DFT results

Calculations on Lu3PdAl3Ge2 (#189) with r2SCAN+rVV10 yield a volume of 18.5 Å³ per atom.

Calculations on SrRh3Sb2 (#12) with DFT-r2SCAN yield a volume of 20.2 Å³ per atom.

With DFT-r2SCAN, we obtain for V64NiAl31C32 (#187) a volume of 11.8 Å³ per atom.

With DFT-r2SCAN, we obtain for LiNiN (#123) a volume of 10.9 Å³ per atom.

Calculations on Pt2TiSi (#62) with DFT-r2SCAN yield a volume of 15.2 Å³ per atom.

With DFT-r2SCAN, we obtain for Cd2ZnTe2Se (#44) a volume of 30.6 Å³ per atom.

With DFT-r2SCAN, we obtain for NaSn3Se6 (C2/m) a volume of 28.6 Å³ per atom.

Calculations on PdSi15C16 (#121) with DFT-r2SCAN yield a volume of 10.5 Å³ per atom.

With r2SCAN+U, we obtain for SrCa15Cu16O32 (#139) a volume of 11.8 Å³ per atom.

Calculations on Y4AsTe3 (#166) with r2SCAN+rVV10 yield a volume of 27.8 Å³ per atom.

Calculations on HoTeI (#59) with r2SCAN+D4 yield a volume of 38.2 Å³ per atom.

Calculations on Sr5SnNb36O96 (#6) with DFT-r2SCAN yield a volume of 13.1 Å³ per atom.

Calculations on Ca2AlO4 (#139) with r2SCAN+rVV10 yield a volume of 11.4 Å³ per atom.

With r2SCAN+U+rVV10, we obtain for Rb3Mo2Cl9 (#194) a volume of 27.2 Å³ per atom. Experimentally, it has a volume of 27.00 Å³/atom (diffraction).

Calculations on Co6H (#164) with DFT-r2SCAN yield a volume of 9.7 Å³ per atom.

With DFT-r2SCAN, we obtain for Fe5Ge (P-3m1) a volume of 12.0 Å³ per atom.